## VRuO₃ [R3c, no. 161]
r2SCAN results
net magnetization: 0.20 Bohr magnetons per atom

## TiMo3Co8 [P-4m2]
r2SCAN results
remark: doubtful
net magnetization: 1.12 Bohr magnetons per atom

## LiCoF₄ [P2₁/c, no. 14], in the ferromagnetic phase
PBE results
net magnetization: 0.67 Bohr magnetons per atom

## NbMoO5 [Amm2], at 2 GPa
PBE results
net magnetization: 0.09 Bohr magnetons per atom

## CdCuO₂ [R3m, no. 160], +1% strain applied along the [0001] axis
WC results
net magnetization: 0.00 Bohr magnetons per atom

## PVO₄ [Cmmm, no. 65], biaxially strained by -1.2% in the (001) plane
r2SCAN results
net magnetization: 0.00 Bohr magnetons per atom

## Mn₃Fe₃Sn₂ [P6̄m2, no. 187]
PBE results
net magnetization: 1.50 Bohr magnetons per atom

## V₉Co₂As₄ [P4/mbm, no. 127]
PBE results
net magnetization: 0.00 Bohr magnetons per atom

## Eu₄Ta₂O₉ [P3̄m1, no. 164]
PBE+U results
net magnetization: 1.87 Bohr magnetons per atom

## CuFeSeTe [Pmm2], on the lattice of MnFeSeTe
rev-vdW-DF2 results
net magnetization: 0.65 Bohr magnetons per atom

## LaTiAl₂O₆ [R32, no. 155], 7.5 GPa
LAK results
net magnetization: 0.10 Bohr magnetons per atom

## Re₂O₄Cl₅ [P1, no. 1]
rev-vdW-DF2 results
net magnetization: 0.09 Bohr magnetons per atom

## WCr₃O₈ [Pm, no. 6], biaxially strained by -1.5% in the (001) plane
r2SCAN results
net magnetization: 0.63 Bohr magnetons per atom

## MnFeCoNi [P4mm, no. 99], lattice parameters set to MnFePdNi values
r2SCAN results
net magnetization: 1.49 Bohr magnetons per atom
measured: unstrained MnFeCoNi (fcc, Fm-3m): saturation moment per atom = 0.19 μB (as-cast, not at 0 K)

## FeCo₄Ni₃ [P3m1, no. 156], strained +5.4% in shear between [112̄0] and [11̄00]
PBEsol results
net magnetization: 1.37 Bohr magnetons per atom

## Ca2FeTaO6 [P21/m]
PBE+U results
net magnetization: 0.00 Bohr magnetons per atom

## HfTiV₂O₈ [Cm, no. 8], (010)-plane biaxial strain: +2.4%, cell clamped out of plane
PBEsol results
net magnetization: 0.17 Bohr magnetons per atom

## TiVS₄ [P3̄m1, no. 164]
LDA (VWN) results
net magnetization: 0.04 Bohr magnetons per atom

## gaspéite (NiCO₃), biaxially strained by -0.5% in the (0001) plane
WC results
net magnetization: 0.00 Bohr magnetons per atom

## Ca₂TiMnO₆ [P4/mmm, no. 123], 12 GPa
revPBE results
remark: not the ground state
net magnetization: 0.30 Bohr magnetons per atom

## Mo₂F₅ [C2/c, no. 15], lattice parameters set to Cr₂F₅ values
rSCAN results
net magnetization: 0.72 Bohr magnetons per atom

## Ag₂Ni₃NbO₈ [R3̄m, no. 166]
r2SCAN results
net magnetization: 0.21 Bohr magnetons per atom

## Nb₆V₃Ni₃C₂ [Imm2, no. 44]
PBE results
net magnetization: 0.00 Bohr magnetons per atom

## EuPdAgAs₂ [P4/nmm, no. 129]
PBE results
net magnetization: 1.36 Bohr magnetons per atom

## MnAuNiIn [F4̄3m, no. 216]
revTPSS results
net magnetization: 1.04 Bohr magnetons per atom

## Fe₃Mn₆GeSi₂ [P3̄m1, no. 164]
WC results
net magnetization: 0.55 Bohr magnetons per atom

## EuMnCoAs₂ [I4̄m2, no. 119], +2.4% strain along the [110] axis, no transverse cell relaxation
PBEsol results
net magnetization: 1.37 Bohr magnetons per atom

## CoTl₂O₄ [Cmcm, no. 63]
r2SCAN results
net magnetization: 0.44 Bohr magnetons per atom

## HfMoWTiO₈ [Pmmm, no. 47], biaxially strained by +2% in the (100) plane
revPBE results
net magnetization: 0.19 Bohr magnetons per atom

## FeBi₂Se₄, isolated sheet, isotropic in-plane strain of +3%
WC results
net magnetization: 0.57 Bohr magnetons per atom

## cubic perovskite BaRuO₃
PBE results
net magnetization: 0.34 Bohr magnetons per atom
measured: saturation moment per atom = 0.16 μB (3C cubic perovskite)

## SrCaRu₂O₆ [Imm2, no. 44], +2% strain applied along the [100] axis
WC results
net magnetization: 0.36 Bohr magnetons per atom